rVV10 run on orthorhombic SnCdSeTe (Pmc2_1) finished: density of states within about 0.2 eV of the Fermi energy = 0.159 states/eV per atom
r²SCAN run on CuO (P42/mmc) finished: density of states within about 0.2 eV of the Fermi energy = 0.535 states/eV per atom, mean magnitude of the group velocity on the Fermi surface = 3.095 10⁵ m/s, Voigt–Reuss–Hill shear modulus = 21.76 GPa, VRH Young's modulus = 62.52 GPa, c11 = 222.4 GPa, c12 = 85.95 GPa [expt.: CuO (C2/c): shear modulus 47 GPa (polycrystal, measured elastic data extrapolated to full density), Young's modulus 125 GPa (polycrystal, measured elastic data extrapolated to full density)]
HSE12s run on TiWVC3 (P3m1), +1% biaxial strain in the (10-10) plane finished: density of states within about 0.2 eV of the Fermi energy = 0.358 states/eV per atom, strain energy = 4.236 meV atom⁻¹, mean in-plane stress σ∥ (positive = tensile) = 7.061 GPa
mBEEF run on L12 TiAl3, under biaxial strain of +1% in the (001) plane, other dimensions fixed finished: density of states within about 0.2 eV of the Fermi energy = 0.557 states/eV per atom, mean magnitude of the group velocity on the Fermi surface = 5.325 10⁵ m/s, strain energy = 5.557 meV atom⁻¹, mean in-plane stress σ∥ (positive = tensile) = 3.027 GPa